chair graphane (CH), sheared by +3% between the [11-20] and [1-100] axes; HSE06@PBE; calculated lowest direct bandgap: 4.722 eV
CuLaS2 (P21/c), at p = 16 GPa; B3LYP; calculated lowest direct bandgap: 2.298 eV
NiAs-type BaO (P63/mmc), -0.5% equibiaxial strain in (0001); GW (G0W0 from PBEsol); calculated lowest direct bandgap: 3.758 eV; vs measured: unstrained BaO (NaCl type, Fm-3m): smallest direct gap 3.98 eV (single crystal, 2 K, direct gap at X point)
moissanite-6H (SiC), P63mc starting geometry (form 2); HSE06@PBE; calculated lowest direct bandgap: 4.159 eV; vs measured: SiC (3C, F-43m): smallest direct gap 6.0 eV (298 K)
SnTiSr2O6 (P4/mmm); AM05; calculated lowest direct bandgap: 2.410 eV
YN (P63/mmc), NiAs-type before relaxation; GW (G0W0 from PBE); calculated lowest direct bandgap: 0.912 eV; vs measured: YN (Fm-3m): smallest direct gap 1.45 eV (powder, optical absorption edge)
SiGe (R-3m); HSE06@PBE; calculated lowest direct bandgap: 1.125 eV
cubic AlLaO3, -2.4% equibiaxial strain in (111); GW (G0W0 from PBE); calculated lowest direct bandgap: 4.857 eV; vs measured: unstrained AlLaO3 (R-3c): band gap 5.6 eV (single crystal, optical measurement)
NbTaNa2O6 (Pm); DFT (PBEsol); calculated lowest direct bandgap: 2.402 eV
WO3 (P4/nmm), -3% biaxial strain in the (110) plane; GW (G0W0 from PBE); calculated lowest direct bandgap: 1.172 eV; vs measured: unstrained WO3 (P21/c): smallest direct gap 3.5 eV (direct optical gap, photoelectrochemical)
MoSSe (P-6m2); GW (G0W0 from PBEsol); calculated lowest direct bandgap: 1.307 eV
HfSiO4 (I-4m2), -1.5% equibiaxial strain in (001); HSE06@PBE; calculated lowest direct bandgap: 5.766 eV